Computed values

Task: estimate the MS2 result for Ti2NbMoSi4 (Pmm2).
Answer: atomic volume 14.9 Å³/atom

Task: estimate the DFT (PBEsol) result for delafossite PdCoO2 (+2.4% uniaxial deformation along [11-20]).
Answer: atomic volume 10.2 Å³/atom

Task: estimate the DFT (PBE) result for IrCo2Ni (Pmmm) ([010], [001] shear strain component = +2.4%) (remark: not the ground state).
Answer: magnetic moment 1.02 μB/atom

Q: What does PBE0@PBE give for Ba2LaNbSe6 (C2/m)?
A: The computed E_gap is 2.06 eV.

Task: estimate the r2SCAN meta-GGA result for Ga6N5As (Cm).
Answer: formation energy -0.40 eV per atom

Task: estimate the WC result for SnSiO4 (I-4).
Answer: computed smallest direct gap 3.591 eV

Q: What does r2SCAN meta-GGA give for IrNiGe (Pmn21)?
A: The atomic volume is 13.2 Å³/atom.

Task: estimate the DFT-LDA result for 2H-TaS2 (P63/mmc).
Answer: atomic volume 17.6 Å³/atom
When it is measured, the volume is 19.18 Å³/atom (diffraction).

Q: What does DFT (PBEsol) give for HfSiSe (P4/nmm) (keeping the HfSiS lattice) (remark: doubtful: differences from other cells or methods may come from unequal k-meshes, smearings or other settings; without LO-TO splitting)?
A: The highest Γ-point phonon frequency is 384 cm^-1.

Task: estimate the DFT (PBEsol) result for Li3Bi (Fm-3m) (under 2 GPa pressure).
Answer: CBM effective mass 0.36 m0

Task: estimate the r2SCAN meta-GGA result for GaNbO4 (P21/c) (on the lattice of AlNbO4).
Answer: mean nearest-neighbour distance 1.946 Å and average distance from the Ga site to its 6 nearest neighbors 1.965 Å

Q: What does PBE+D3(BJ) give for ordered TiNCl0.5Br0.5 (Pmm2) (remark: doubtful)?
A: The CBM effective mass is 0.32 m0.

Q: What does PBE+D3 give for B4 ZnO?
A: The atomic volume is 12.2 Å³/atom.
Measurements on it find a volume of 11.80 Å³/atom (diffraction).

Q: What does optB88-vdW give for AgCu2Sn (Amm2) ((100)-plane biaxial strain: +1.5%)?
A: The N(E) within ~0.2 eV of EF is 0.276 states/eV per atom, the E_strained − E_unstrained is 2.490 meV atom⁻¹ and the average of the two in-plane principal stresses (tension taken as positive) is 1.577 GPa.

Task: estimate the DFT (PBEsol) result for HfNb2MoN4 (P2/m) ((001)-plane biaxial strain: +2%).
Answer: atomic volume 11.0 Å³/atom

Task: estimate the DFT (PBEsol) result for InSbS4 (Cmmm) (under 4 GPa pressure).
Answer: longest S bond length in the first coordination shell 2.610 Å and volume strain εV -5.475 %